DFT results

## Ir4B (P6_3/mmc)
DFT (r2SCAN) results
calculated band gap: 0.00 eV

## CuSe2 (P1)
hybrid DFT (HSE06) results
calculated band gap: 0.55 eV
measured: CuSe2 (Pa-3): band gap 0 eV (a metal, no gap)

## P12O25 (P2_1/m)
hybrid DFT (HSE06) results
calculated band gap: 6.61 eV

## Rb10MoAs14O2S2I2 (P1), start: HSE06
GW (G0W0@HSE06) results
calculated band gap: 2.22 eV

## Fe2TiO4 (C2/m)
hybrid DFT (HSE06) results
calculated band gap: 2.38 eV
measured: Fe2TiO4 (Fd-3m): band gap 2.2 eV

## BaMn3FeF11 (R3c)
hybrid DFT (HSE06) results
calculated band gap: 2.49 eV

## NaLiC2O4·8H2O (P-1)
hybrid DFT (HSE06) results
calculated band gap: 5.42 eV

## B6P (Pmna)
DFT (r2SCAN) results
calculated band gap: 0.63 eV
measured: B6P (rhombohedral, R-3m): band gap 3.4 eV (298 K, indirect)

## RbPaS3 (R-3)
HSEsol results
calculated band gap: 2.92 eV

## SrTa3O4 (P4mm)
DFT (r2SCAN) results
calculated band gap: 0.00 eV

## MnNBr (Pmmn)
hybrid DFT (HSE06) results
calculated band gap: 0.30 eV

## In2Cr2O7 (C2/m)
r2SCAN+U results
calculated band gap: 1.84 eV

## SrRu2S5 (P21)
DFT (r2SCAN) results
calculated band gap: 0.90 eV

## Mn3Ru4Ir9 (R-3m)
DFT (r2SCAN) results
calculated band gap: 0.00 eV

## MgV3O8 (P2_1/c)
r2SCAN+U results
calculated band gap: 1.61 eV

## Cu3InO6 (R-3m)
DFT (r2SCAN) results
calculated band gap: 0.00 eV

## V3Zn (Pm-3n)
DFT (r2SCAN) results
calculated band gap: 0.00 eV

## MnWO4(SeO3) (P-3)
r2SCAN+U+rVV10 results
calculated band gap: 1.31 eV

## Fr2SbH (Pnma)
hybrid DFT (HSE06) results
calculated band gap: 1.25 eV

## BaO (P63mc)
DD-r2SCANH with spin-orbit coupling results
calculated band gap: 4.62 eV
measured: BaO (Fm-3m): band gap 4.2 eV (single crystal)

## ordered Hg0.25Zn0.75Se (I-42m)
hybrid DFT (HSE06) results
calculated band gap: 1.67 eV

## Cu6WO6F6 (R-3)
hybrid DFT (HSE06) results
calculated band gap: 3.58 eV

## Mg7Si2Sb2 (Cmm2)
hybrid DFT (HSE06) results
calculated band gap: 0.61 eV

## NbVO5 (Pc)
DD-r2SCANH with spin-orbit coupling results
calculated band gap: 2.84 eV